Within PBEsol, Fe4IrIn5 (space group P4/mmm) is found to have a net magnetization of 0.79 μB/atom. Within LAK, TiVCr2N4 (space group Pmmm, orthorhombic) (pressurized to 6 GPa) is found to have a net magnetization of 0.69 μB/atom. Mn3Fe2Co3 (space group Pmm2) was studied in HSE06, where its net magnetization equals 1.43 μB/atom. Y2Ir2Co (space group Immm, orthorhombic) was studied in WC, where its net magnetization equals 0.23 μB/atom. Within mTASK, Tl3MnCl5 (space group I4/mcm, tetragonal) is found to have a net magnetization of 0.56 μB/atom. W2FeB2 (space group P4/mbm, tetragonal) was studied in LAK, where its net magnetization equals 0.51 μB/atom. CoPt4 (space group I4/mmm, tetragonal) was studied in vdW-DF-cx, where its net magnetization equals 0.52 μB/atom. UCoP2 (space group P4/nmm) (+2% uniaxial strain along [001]) was studied in HSE06, where its net magnetization equals 0.74 μB/atom. Within r2SCAN+SOC, TaCr2Ga (space group P4/mmm, tetragonal) is found to have a net magnetization of 0.96 μB/atom. Within r2SCAN, Mn4PAs3 (space group Pm) is found to have a net magnetization of 1.01 μB/atom. Mo3VS8 (space group P-6m2, hexagonal) (-0.75% (0001) biaxial strain) was studied in HSE06+D3(BJ), where its net magnetization equals 0.08 μB/atom. Within HSE06, V2Se3 (space group P-31c, trigonal) is found to have a net magnetization of 0.80 μB/atom. TaMnSe5 (space group P2_1/m, monoclinic) (+0.75% uniaxial strain parallel to [010]) was studied in HSE06 (remark: not the ground state), where its net magnetization equals 0.56 μB/atom. Within r2SCAN+rVV10, MnRu5Sn6 (space group C2/m, monoclinic) is found to have a net magnetization of 0.51 μB/atom. Within LDA, ZrV2Te4 (space group Cm) is found to have a net magnetization of 0.00 μB/atom. Within HSE12s, VTe (space group Cmcm) (-1% biaxial strain in the (001) plane) is found to have a net magnetization of 0.00 μB/atom. Within SOGGA, Co4PdPt3 (space group Cm, monoclinic) is found to have a net magnetization of 1.13 μB/atom. neptunium diarsenide (space group Cmce, orthorhombic) was studied in HSE06, where its net magnetization equals 1.23 μB/atom. RhPd3 (space group Pmmn, orthorhombic) was studied in r2SCAN, where its net magnetization equals 0.71 μB/atom. Fe8Ag (space group I4/mmm, tetragonal) was studied in r2SCAN, where its net magnetization equals 2.45 μB/atom. Within PBEsol, SrCuFe2F8 (space group Cmmm, orthorhombic) is found to have a net magnetization of 0.75 μB/atom. Within r2SCAN, NbCo2Pt (space group Fm-3m, cubic) is found to have a net magnetization of 0.89 μB/atom. Within MS-B86bl, Mn4WIn3 (space group P4/mmm, tetragonal) is found to have a net magnetization of 1.34 μB/atom. Co2AgRu4 (space group Imm2, orthorhombic) was studied in r2SCAN, where its net magnetization equals 0.58 μB/atom. tetramanganese nitride (space group Pm-3m, cubic) was studied in mTASK, where its net magnetization equals 2.54 μB/atom. In the lab, it shows a saturation moment per atom of 0.192 μB (0 K). CrCl3 (space group Pm-3m) was studied in BEEF-vdW (remark: not the ground state), where its net magnetization equals 0.75 μB/atom. Experimentally, CrCl3 (rhombohedral low-temperature phase, R-3) has a saturation moment per atom of 0.75 μB (in a saturating field, 2 K, magnetization). SrRhO3 (space group Imma, orthorhombic) was studied in HSE06, where its net magnetization equals 0.20 μB/atom. MgMnCuPt (space group F-43m) was studied in PBEsol (remark: not the ground state), where its net magnetization equals 0.99 μB/atom. Within SCAN, Co4NiCu (space group P3m1) is found to have a net magnetization of 1.29 μB/atom. Within HSE06, Ca2RuAg3O6 (space group C2/m) is found to have a net magnetization of 0.25 μB/atom. Rb2MoOCl5 (space group I4mm, tetragonal) (+2% biaxial strain in (110), no Poisson relaxation) was studied in OFR2, where its net magnetization equals 0.11 μB/atom. Within HSEsol, CoNi3In2 (space group Cm, monoclinic) is found to have a net magnetization of 0.52 μB/atom.